Computed values

- trigonal lithium aluminum disulfide [No. 156], -1.5% biaxial strain in the (0001) plane: HSE06 calculated band gap 2.77 eV
- cubic LaZn [No. 221]: PBEsol density 6.753 g/cm³, mean distance to the nearest neighbour 3.195 Å, lattice constant a 3.690 Å, mean distance from the Zn site to its 8 nearest neighbours 3.195 Å; vs experimental value: a = 3.76 Å (diffraction)
- Dy6Fe6As12P5 [I-43m]: PBE formation energy -0.47 eV/atom
- cubic perovskite yttrium orthoaluminate: PBE (remark: without LO-TO splitting) highest zone-center phonon frequency 759 cm-1
- orthorhombic SnSi2O6 [No. 21], on the lattice of GeSi2O6: PBE calculated band gap 3.32 eV
- rhombohedral GaBSb2 [No. 160]: PBEsol (remark: doubtful: it includes the strain energy of another functional's geometry) formation energy 0.30 eV/atom
- trigonal Co2ZrSi6 [No. 164]: revPBE volume 14.9 Å³/atom
- Ga5AlAs6 [Cm]: PBE hole mass (harmonic mean over directions) 0.067 m_e
- cubic Bi2RuAlO6 [No. 225]: PBEsol volume 11.4 Å³/atom
- GeIn2Te4, nanosheet, on the lattice of GeBi2Te4: PBEsol+SOC (remark: doubtful) density of states within about 0.2 eV of the Fermi level 0.219 states/eV per atom
- B2 ruthenium aluminide [No. 221]: LAK volume 13.6 Å³/atom; vs experimental value: volume 13.39 Å³/atom (diffraction)
- WMo3N4 [P3m1], P3m1 order with 12% unlike pairs: MACE-MPA-0 (machine-learned potential) bulk modulus 434 GPa
- monoclinic Pt3Zn3Sn2 [No. 6]: PET-OMat-S (machine-learned potential) (remark: without LO-TO splitting) highest zone-center phonon frequency 205 cm-1
- B1 indium arsenide: revPBE+D3(BJ) bulk modulus 74 GPa; vs experimental value: bulk modulus 40.6 GPa (6-coordinate, high-pressure phase)
- hexagonal manganese selenide [No. 194]: PBE volume 19.1 Å³/atom; vs experimental value: MnSe (P63mc): volume 24.70 Å³/atom (diffraction)
- trigonal In5BN6 [No. 156]: PBE volume 14.5 Å³/atom
- PtNi3Si4 [Cmc21], +0.8% uniaxial strain along [010]: GFN1-xTB (tight binding) (remark: doubtful: it relaxed to a cell whose proportions differ from the given one's by over 8%) energy relative to the unstrained cell 0.285 meV/atom, uniaxial stress, positive in tension 0.505 GPa
- Pb3CGe2 [I-4m2]: PET-OMAD-S (machine-learned potential) formation energy 0.79 eV/atom
- InScSTe2, nanosheet, -1% biaxial strain in its plane: LAK calculated smallest direct gap 1.440 eV
- trigonal ordered HfS0.5Se1.5 [No. 156]: LDA calculated smallest direct gap 1.153 eV; vs experimental value: HfS0.5Se1.5 (alloy, P-3m1): band gap 1.35 eV (300 K, optical absorption edge)
- Cu [Fm-3m]: LDA density of states within about 0.2 eV of the Fermi level 0.287 states/eV per atom, mean Fermi velocity 11.19 10⁵ m/s, energy relative to the bcc structure -44.54 meV/atom
- rhombohedral LiAgCl2 [No. 166], -0.8% uniaxial strain along [1-100]: PBEsol lowest optical phonon at the zone centre (negative if imaginary) 80.54 cm⁻¹
- tetragonal Hg3S2Se [No. 119]: SCAN volume 26.8 Å³/atom
- orthorhombic magnesium silicon nitride [No. 33]: HSE06@PBE calculated band gap 5.50 eV; vs experimental value: band gap 5.6 eV (wurtzite-type superstructure, orthorhombic, powder, X-ray absorption and emission spectroscopy)
- CaCuO2 [Cmcm]: PET-OMAD-S (machine-learned potential) volume 12.3 Å³/atom
- tetragonal Li5HfNAs2 [No. 123]: TPSS formation energy -0.80 eV/atom
- rhombohedral SiNbCN [No. 160]: PBE calculated band gap 0.00 eV
- monoclinic GeSi2N4 [No. 9], -1.5% biaxial strain in the (001) plane: PBEsol energy relative to the unstrained cell 7.555 meV/atom, mean in-plane stress, positive in tension -7.910 GPa
- petedunnite (CaZnSi2O6) [C2/c]: PBE0@PBE calculated band gap 7.10 eV
- orthorhombic Ni5AuZn6 [No. 47], -1% uniaxial strain along [100]: PW91 density of states within about 0.4 eV of the Fermi level 0.344 states/eV per atom
- monoclinic calcium metavanadate [No. 12], -1% uniaxial strain along [001]: PBEsol lattice constant a 10.35 Å, lattice constant b 3.638 Å, lattice constant c 7.089 Å, density 3.037 g/cm³, mean distance to the nearest neighbour 1.774 Å, shortest distance from O to its first shell of neighbours 1.623 Å; vs experimental value: CaV2O6 (C2/m): a = 10.049, b = 3.671, c = 7.033 Å (powder XRD, on the paper's own axes)
- Ir3Ge7-type molybdenum antimonide: r2SCAN lattice constant a 9.620 Å, density 8.507 g/cm³, mean distance to the nearest neighbour 2.811 Å, shortest distance from Sb to its first shell of neighbours 2.796 Å, longest distance from Sb to its first shell of neighbours 3.094 Å; vs experimental value: a = 9.551 Å (cubic Ir3Ge7-type, powder X-ray diffraction)